beta-ZrMo2O8: theory against experiment

Density
- calculated, HSEsol: 4.88 g/cm³
- calculated, DFT-PBE: 4.594 g/cm³
- calculated, r²SCAN+rVV10: 4.82 g/cm³
- calculated, vdW-DF3-opt2: 4.93 g/cm³
- calculated, DFT-HSE06: 4.74 g/cm³
- calculated, DFT-r2SCAN: 4.75 g/cm³
- calculated, r²SCANh: 4.78 g/cm³
- measured: 4.771 g/cm³ (monoclinic, powder, X-ray density, X-ray diffraction)

Volume
- calculated, DFT-PBEsol: 12.92 Å³/atom
- calculated, PET-MAD-S 1.6 (machine-learned potential): 13.01 Å³/atom
- calculated, vdW-DF-cx: 13.01 Å³/atom
- calculated, DFT-PBE: 13.42 Å³/atom
- calculated, PET-OMat-S (machine-learned potential): 13.54 Å³/atom
- calculated, r²SCAN+rVV10: 12.88 Å³/atom
- calculated, vdW-DF3-opt2: 12.59 Å³/atom
- calculated, HSEsol: 12.72 Å³/atom
- calculated, DFT-HSE06: 13.1 Å³/atom
- calculated, DFT-r2SCAN: 13.07 Å³/atom
- calculated, PET-OMAD-S (machine-learned potential): 12.92 Å³/atom
- calculated, MACE-MPA-0 (machine-learned potential): 13.87 Å³/atom
- calculated, SevenNet-0 (machine-learned potential): 13.74 Å³/atom
- calculated, r²SCANh: 12.97 Å³/atom
- measured: 13.00 Å³/atom (diffraction)